Formula; Symmetry; Case; observed; Method; V/N [Å3/atom]
Pt₃ZrTeSe₇; P3m1; -; -; rev-vdW-DF2; 22.5
Ti₅Co₆Ni; Immm; under 1.5 GPa pressure; -; PBEsol; 12.0
IrRe₃; Pm3̄m; -; -; r2SCAN; 14.5
C16H8F6O6S2; P-1; at 1 GPa; C16H8F6O6S2 (P-1) at ambient pressure: volume = 11.34 Å³/atom (100 K, diffraction); r²SCAN+D3(BJ); 10.4